CuMoO3 [P-1]; r²SCAN; formation energy: -1.6 eV per atom
NbMg$_2$Y$_3$N$_6$ [C2/m]; r²SCAN; volume: 13 Å³ per atom
RuW$_2$C [P6$_3$/mmc]; PET-MAD, harmonic, on a structure that the potential relaxed and DFT didn't; lowest optical phonon at Γ (negative if imaginary) by a learned potential: 63 cm⁻¹; highest phonon at Γ without the LO shift by a learned potential: 602 cm⁻¹; lowest phonon among the waves that double the cell (negative if imaginary) by a learned potential: 36 cm⁻¹; most imaginary phonon (negative, or 0 if there is none) by a learned potential: 0 cm⁻¹; top of the phonon spectrum by a learned potential: 620 cm⁻¹; mean phonon frequency by a learned potential: 269 cm⁻¹
Ni$_2$FeGe$_3$ [Pnma]; r²SCAN; density: 8.04 g/cm³; cohesive energy: 4.41 eV/atom; states at Fermi level: 0.37 per eV per atom
TaMg$_3$O$_5$ [P1]; r²SCAN; volume: 10 Å³ per atom
FrAcPo2 [P63/mmc]; r2SCAN+rVV10; bulk modulus: 24 GPa
MgS [I4/mcm]; r²SCAN; volume: 24 Å³ per atom; vs experiment: MgS (Fm-3m): volume 17.61 Å³/atom (diffraction)
MgSi$_5$ [P2$_1$/m]; r²SCAN; density: 2.29 g/cm³; cohesive energy: 4.17 eV/atom; states at Fermi level: 0.072 per eV per atom
Co$_2$Mg$_3$ [P4$_1$32]; r²SCAN; largest atomic moment: 1.76 μB; magnetisation: 0.47 T; size of the spin polarisation at Fermi level: 23 %; lead of parallel spins over the best other order: 64 meV per magnetic atom
GaNbSc [P4/nmm]; r²SCAN; density: 5.93 g/cm³; energy above competing phases: -3 meV/atom; cohesive energy: 4.91 eV/atom; states at Fermi level: 0.35 per eV per atom
AlMn$_4$WNbSi [R3m]; r2SCAN+rVV10; density: 9.19 g/cm³; energy above competing phases: 175 meV/atom; cohesive energy: 4.85 eV/atom; states at Fermi level: 0.55 per eV per atom
CoSO$_4$ [Cmcm]; r2SCAN+U; density: 3.84 g/cm³; vs experiment: density 3.86 g/cm³ (α, 298 K, crystallographic)
HgZnSeI2 [Cm]; r²SCAN; volume: 34 Å³ per atom
NiCrGdSmSi$_4$ [Pmmn]; r²SCAN; bulk modulus: 111 GPa
Ru$_2$SrO$_4$ [I4$_1$md]; r²SCAN; density: 6.06 g/cm³; energy above competing phases: 110 meV/atom; cohesive energy: 5.29 eV/atom; states at Fermi level: 0.17 per eV per atom
ZnHfRuO6 [P-1]; r²SCAN; density: 7.23 g/cm³; cohesive energy: 5.43 eV/atom; states at Fermi level: 0.155 per eV per atom